Computed values

K2PtS2 in Immm, orthorhombic by DFT-r2SCAN -> a-axis length 3.618 angstrom, b-axis length 7.104 angstrom, cell length c 9.410 angstrom, ρ_calc 4.633 g/cm^3, mean NN distance 2.729 angstrom; vs measured: a = 3.59 Å (diffraction, on the paper's own axes)
YTeBr in Pmmn, +2% biaxial strain in the (001) plane, other dimensions held by rVV10 -> strain-induced change in total energy 7.353 meV atom⁻¹, direction-averaged in-plane stress σ_ip (positive for tension) 1.602 GPa
RbPBr6 in C2/m, monoclinic, (001) plane strained biaxially by +1.5% by DFT-HSE06 -> a-axis length 11.36 angstrom, b-axis length 8.151 angstrom, cell length c 8.542 angstrom, ρ_calc 3.220 g/cm^3, mean NN distance 2.507 angstrom, minimum first-shell distance around Br 2.332 angstrom
indium monoselenide in C2/m, monoclinic by HSE06+D3 -> average volume per atom 28.2 Å³/atom
PtZnAgSb in F-43m, cubic by SevenNet-0 (machine-learned potential) -> formation energy per atom -0.02 eV/atom
CrWSi4 in F222 by DFT-PBEsol -> average volume per atom 12.6 Å³/atom
Bi2Se2Te in Immm, orthorhombic by DFT (LDA) -> formation energy per atom -0.15 eV/atom; vs measured: Bi2Se2Te (R-3m): formation enthalpy = -0.265 eV/atom
Ca2Au2PBi in P3m1, trigonal, under 4 GPa pressure by DFT (LDA) -> DOS near E_F (about ±0.2 eV) 0.102 states/eV per atom
ZnIn2GeO6 in R3 by DFT-PBEsol -> hole effective mass (harmonic mean over directions) 1.879 m0, shear modulus (VRH average) 59.28 GPa, VRH Young's modulus 156.6 GPa, elastic constant C11 287.6 GPa, elastic constant C12 142.9 GPa
ScNb3Zr2 in P-62m, hexagonal by r²SCAN-L -> DOS near E_F (about ±0.2 eV) 1.253 states/eV per atom
RbLi2PBr6 in R-3 by PET-OMAD-S (machine-learned potential) -> bulk modulus 14 GPa
NaLiH2Se2 in P1, triclinic by optB88-vdW (remark: doubtful: it includes the strain energy of another functional's geometry) -> mixing energy relative to LiHSe and NaHSe in the Cc structure -3.369 meV atom⁻¹
VRuO4 in Cmmm, orthorhombic by DFT-PBEsol -> Debye temperature (elastic) 676.0 K
ZnAl2SiP4 in I-42m, tetragonal by B3LYP+SOC -> average volume per atom 20.4 Å³/atom
SrAs3 in C2/m, on the lattice of BaAs3 by DFT-PBEsol (remark: without LO-TO splitting) -> highest optical phonon frequency at Γ 224 1/cm
mercury selenide in P3_221, trigonal, under uniaxial strain of -2.25% in the [1-100] direction by DFT-HSE06 -> calculated minimum direct band gap 2.055 eV; vs measured: unstrained HgSe (F-43m): band gap = 0.0 eV (zero-gap material)